Calculated properties

Formula  Symmetry  System  Method  Remark  Bulk resistivity at room temperature [μΩ-cm]  measured
TaNbCo6  P4/mmm  -  DFT (PBEsol)  -  11  -
Pd3Te2  R32  -  r2SCAN meta-GGA  -  18  -
Ir2PdAl3  P4/mmm  -  DFT (PBEsol)  -  7  -
TaW2N3  R32  -  DFT (PBEsol)  -  23  -
Nb5WC3  P3m1  -  r2SCAN meta-GGA  -  22  -
CaCuGa2Si  Imm2  -  r2SCAN meta-GGA  -  16  -
Ba2AgSi  R3m  -  r2SCAN meta-GGA  doubtful  43  -
SrZn3Si  I4mm  -  r2SCAN meta-GGA  -  15  -
HfZrC  Pmn21  -  DFT (PBEsol)  -  24  -
V2NbSi2  P4/mbm  -  DFT (PBEsol)  doubtful  83  -
WNb2Si2  P4/mbm  -  r2SCAN meta-GGA  -  38  -
Ti2CO  R3m  -  r2SCAN meta-GGA  doubtful  39  -
ZnScZr2  P4mm  -  r2SCAN meta-GGA  -  132  -
Sc2NiZn  Fm-3m  -  r2SCAN meta-GGA  -  27  -
Pd2PtAl  P4/mmm  -  r2SCAN meta-GGA  -  6  -
WMoIrRu  Pmmm  -  r2SCAN meta-GGA  -  11  -
AgAl7  P-1  -  DFT (PBEsol)  -  7  -
YCu3Si2  Cmmm  -  r2SCAN meta-GGA  -  13  -
Hf2TaCN2  I4/mmm  -  DFT (PBEsol)  -  15  -
Ta3Zr2CN4  P3m1  on the lattice of Ta3Nb2CN4  r2SCAN meta-GGA  -  42  -
Mo2Si  I4/mcm  -  r2SCAN meta-GGA  -  36  -
Ta5Pt3  Cmmm  -  DFT (PBEsol)  -  44  -
L12 NbZn3  Pm-3m  -  DFT (PBEsol)  -  11  -
Cu7In  Fm-3m  using the Pt7In cell parameters  r2SCAN meta-GGA  -  15  -
Zr6PtCu  Pm-3  -  r2SCAN meta-GGA  doubtful  114  -
LaLi4In  Cmmm  -  DFT (PBEsol)  -  44  -
LuPd2Ga2  I4/mmm  on the lattice of LuPd2Si2  DFT (PBEsol)  -  24  -
SrAu2Si2  I4/mmm  using the SrCu2Si2 cell parameters  DFT (PBEsol)  -  8  -
RhCu2  Immm  -  r2SCAN meta-GGA  -  10  -
LaCo2B2  I4/mmm  -  DFT (PBEsol)  -  21  resistivity 70 μΩ cm (polycrystal, 300 K, DC four-probe)
WMoGeSi3  P4/mmm  -  DFT (PBEsol)  -  15  -
Ti5Mo3  Cmmm  -  DFT (PBEsol)  -  38  -